rutile-type manganese difluoride / r2SCAN0 / T_Debye: 403 K; vs observed: Debye temperature = 397.6 K (rutile, 298 K, from elastic constants, from Hill average sound velocities at room temperature, resonance)
Ir3Ge7-type molybdenum antimonide / PBE0 / T_Debye: 277 K; vs observed: Debye temperature = 283 K (polycrystal, calorimetric, relaxation calorimetry)
hexagonal rhenium diboride (P6_3/mmc, #194) / r2SCANh / T_Debye: 764 K; vs observed: Debye temperature = 731 K (hexagonal ReB2 type, 295 K, from elastic constants, resonant ultrasound spectroscopy)
V2CAs MAX phase / DFT (r2SCAN) / T_Debye: 638 K; vs observed: Debye temperature = 444 K (211 MAX phase, calorimetric)
211 MAX phase vanadium aluminum carbide / HSEsol / T_Debye: 783 K; vs observed: Debye temperature = 696 K (polycrystal, from elastic constants, ultrasonic speeds of sound)
LaPd2As2 (I4/mmm) / PBE0 / T_Debye: 287 K; vs observed: Debye temperature = 261 K (calorimetric, low-temperature specific heat)
chalcopyrite silver thiogallate / HSE06+D3 / T_Debye: 250 K; vs observed: Debye temperature = 255 K (single crystal)
monoclinic CDP (P2_1/m, #11) / r2SCAN0 / T_Debye: 250 K
rock-salt CaO (Fm-3m) / hybrid DFT (HSE06) / T_Debye: 670 K; vs observed: Debye temperature = 674.9 K (rock salt, 298 K, from elastic constants, Hill average, pulse ultrasonics)
rock-salt potassium fluoride / r2SCANh / T_Debye: 334 K; vs observed: Debye temperature = 336 K (cubic)
rock-salt lithium chloride (Fm-3m, #225) / r2SCAN0 / T_Debye: 440 K; vs observed: Debye temperature = 422 K
pyrite-type nickel diselenide (Pa-3, #205) / B3LYP / T_Debye: 331 K; vs observed: Debye temperature = 297 K (calorimetric)
rock-salt VO (Fm-3m) / r2SCANh / T_Debye: 671 K; vs observed: Debye temperature = 614 K
cubic zinc sulphide / HSEsol / T_Debye: 363 K; vs observed: Debye temperature = 315 K (cubic, 300 K)
bismuth copper oxyselenide (BiCuOSe) (P4/nmm, #129) / r2SCANh / T_Debye: 259 K; vs observed: Debye temperature = 243 K (from elastic constants)
Fe2P-type palladium silicide / hybrid DFT (HSE06) / T_Debye: 336 K; vs observed: Debye temperature = 337 K (calorimetric, low-temperature specific heat)
LiIn (Fd-3m, #227) / hybrid DFT (HSE06) / T_Debye: 245 K
LaCoGe3 (I4mm, #107) / PBE0 / T_Debye: 379 K
CrB-type niobium monoboride (Cmcm, #63) / B3LYP / T_Debye: 745 K; vs observed: Debye temperature = 566 K (calorimetric, traces of Nb3B2, low-temperature specific heat)
calcium magnesium silicide (CaMgSi) (Pnma, #62) / PBE0 / T_Debye: 514 K
zinc-blende aluminum arsenide / r2SCANh / T_Debye: 411 K; vs observed: Debye temperature = 400 K (sphalerite)
rock-salt sodium iodide / r2SCANh / T_Debye: 169 K; vs observed: Debye temperature = 164 K (cubic, single crystal)
thulium nickel borocarbide (TmNi2B2C) (I4/mmm, #139) / hybrid DFT (HSE06) / T_Debye: 457 K; vs observed: TmNi2B2C (phase not stated): Debye temperature = 320 K (1.5 to 400 K, calorimetric, specific heat)
bcc barium metal / hybrid DFT (HSE06) / T_Debye: 103 K; vs observed: Debye temperature = 110 K (bcc)
chalcopyrite CuInSe2 (I-42d) / hybrid DFT (HSE06) / T_Debye: 234 K; vs observed: Debye temperature = 222 K (chalcopyrite, calorimetric, 0 K value, low-temperature specific heat)
rock-salt AgBr (Fm-3m) / hybrid DFT (HSE06) / T_Debye: 140 K; vs observed: Debye temperature = 144 K (298 K, calorimetric, room temperature fit)
rock-salt hafnium mononitride / PBE0 / T_Debye: 512 K; vs observed: Debye temperature = 291 K (NaCl type, 298 K, diffraction, X-ray Debye-Waller factors)
rock-salt zirconium monocarbide (Fm-3m, #225) / HSEsol / T_Debye: 742 K; vs observed: Debye temperature = 617 K (NaCl type, 298 K, diffraction, X-ray Debye-Waller factors)
hcp ruthenium metal / r2SCANh / T_Debye: 590 K; vs observed: Debye temperature = 600 K (hexagonal, approximate)
diamond cubic Si (Fd-3m) / r2SCAN0 / T_Debye: 676 K; vs observed: Debye temperature = 645 K (cubic, single crystal)
LuNiC2 (Amm2, #38) / HSE06+D3 / T_Debye: 532 K; vs observed: LuNiC2 (monoclinic CDW superstructure, Cm): Debye temperature = 500 K (single crystal, calorimetric, low temperature specific heat)
3C-SiC (F-43m) / r2SCAN0 / T_Debye: 1218 K; vs observed: Debye temperature = 1200 K (3C)